α-PbO2-type GeO2 (Pbcn) | AM05 (remark: without LO-TO splitting) | highest Γ-point phonon frequency: 772 cm^-1 [measured: GeO2 (rutile-type, P42/mnm): highest zone-centre phonon = 873 cm⁻¹ (300 K, micro-Raman spectroscopy)]
CdMgS2 (Pmn21), uniaxial [001] strain of -2.4% | r²SCAN+D3(BJ)-ATM (remark: without LO-TO splitting) | highest Γ-point phonon frequency: 359 cm^-1